Simulation summary

Within r2SCAN meta-GGA, NiSbSn (R-3m) (-1% biaxial strain in the (0001) plane) is found to have an atomic volume of 20.8 Å³/atom.

Within PET-OMat-S (machine-learned potential), Ag5Li4 (I4/mmm) is found to have an atomic volume of 17.9 Å³/atom.

CoPd3 (Cmmm) was studied in DFT (PBEsol), where its atomic volume equals 13.7 Å³/atom.

La2N (P63mc) was studied in r2SCAN meta-GGA, where its atomic volume equals 26.5 Å³/atom.

Ga4AsTe3 (Cmmm) was studied in r2SCAN meta-GGA, where its atomic volume equals 23.4 Å³/atom.

Within DFT (PBEsol), Pd6CoAl2 (Fmmm) ((001) in-plane biaxial strain of -1%) is found to have an atomic volume of 13.8 Å³/atom.

Within DFT (PBEsol), Sc4TiCd5 (P4/mmm) ((110) in-plane biaxial strain of -1%) is found to have an atomic volume of 20.2 Å³/atom.

Mg2PtGaO6 (R3) was studied in SG4, where its atomic volume equals 10.2 Å³/atom.

Within r2SCAN meta-GGA, LaCo6As2 (P4/mmm) (remark: doubtful) is found to have an atomic volume of 14.9 Å³/atom.

SbCl5 (antimony(V) chloride) (P21/c) (at 3 gigapascals) was studied in rVV10, where its atomic volume equals 23.7 Å³/atom. In experiments on SbCl5 (P21/c) at ambient pressure, the volume is 27.27 Å³/atom (diffraction).

Within r2SCAN meta-GGA, CsScTe2 (Ama2) is found to have an atomic volume of 50.3 Å³/atom.

Within DFT (PBEsol), inverse Heusler Fe2CoSi ((001) in-plane biaxial strain of +2%) is found to have an atomic volume of 10.7 Å³/atom.

Within MACE-MPA-0 (machine-learned potential), TaWMo2Co12 (P-6m2) (-2% biaxial strain in the (0001) plane) is found to have an atomic volume of 11.4 Å³/atom.

SbAlI6 (C2/m) was studied in HSE06+D3, where its atomic volume equals 46.2 Å³/atom. In experiments on SbAlI6 (C2/m), the volume is 43.04 Å³/atom (diffraction).

Within r2SCAN+D3(BJ), OF2 (oxygen difluoride) (Pnma) (at 4 gigapascals) (remark: doubtful) is found to have an atomic volume of 10.9 Å³/atom.

Within MACE-MPA-0 (machine-learned potential), Hf4AlC3 (P63/mmc) ((11-20) in-plane biaxial strain of +0.5%) is found to have an atomic volume of 14.7 Å³/atom.